rev-vdW-DF2 predicts that a two-dimensional crystal of SnGeO2 has a calculated lowest direct bandgap of 2.209 eV.
HSE06@PBE gives CdPTe3 (C2/m, monoclinic) a calculated band gap of 0.9 eV.
r2SCAN predicts that cubic HfO2 (Fm-3m, cubic) has an average electron effective mass of 0.81 mₑ.
PET-MAD-S 1.6 (machine-learned potential) predicts that C (Fd-3m) (+3% uniaxial strain along [001]) has an average volume per atom of 6 Å³/atom. Measurements on unstrained C (Fd-3m) find a volume of 5.67 Å³/atom (303 K, diffraction).
PBEsol gives ZnMgSe2 (R3m, rhombohedral) (-1.5% uniaxial strain along [0001]) an a-axis lattice constant of 4.101 Å, a c-axis length of 19.83 Å, a calculated density of 4.270 g/cm^3, a mean nearest-neighbour (NN) spacing of 2.467 Å, a shortest center-to-vertex distance in the Mg coordination polyhedron of 2.525 Å and a longest Mg bond length in the first coordination shell of 2.560 Å.
PBE predicts that ZnMgTl2H6 (Fm-3m, cubic) (+2.4% biaxial strain in the (110) plane, other dimensions held) (remark: doubtful) has a directional harmonic mean hole mass ⟨1/mh*⟩⁻¹ of 0.670 mₑ.
r2SCAN predicts that SnMgN2 (P3m1, trigonal) has an average volume per atom of 14 Å³/atom.
rigid-ion Morse (force field) predicts that Li2GeO3 (Cmc21, orthorhombic) (+1% biaxial strain in the (010) plane, other dimensions held) has a lowest zone-center optical phonon frequency (negative if imaginary) of 127.3 1/cm.